Computed values

[r2SCAN] PtAu2Zn4 (space group Cmmm) (remark: metallic, and in good metals electrons carry most of the heat): K/μ = 3.60, longitudinal acoustic velocity = 3.77 km/s, transverse elastic wave velocity vt = 1.70 km/s, average acoustic velocity = 1.91 km/s, Debye temperature = 225 K, amorphous limit of the lattice thermal conductivity = 0.62 W/m-K
[r2SCAN] V2CoIr2CuAl2 (space group P-4m2): mean atoms-in-molecules (AIM) charge on V = 1.21 e, mean atoms-in-molecules (AIM) charge on Co = -0.42 e, mean atoms-in-molecules (AIM) charge on Ir = -2.81 e, mean atoms-in-molecules (AIM) charge on Cu = -0.43 e, mean atoms-in-molecules (AIM) charge on Al = 2.03 e
[r2SCAN] Ag2ZnP2O7 (space group P42/mnm): mean atomic volume = 13 Å3/atom [experimental value: volume = 13.11 Å³/atom (diffraction)]
[r2SCAN] PuNb2O8 (space group C2/m): m*_DOS (electrons) = 30 m_0, conduction-band effective DOS at 300 K = 4e+21 cm⁻³, gap to the next-higher conduction band in the same spin channel = 0.35 eV, separation between the spin-up and spin-down conduction band minima = 0.27 eV, hole effective mass = 5.2 m_0, hole density-of-states effective mass = 4.7 m_0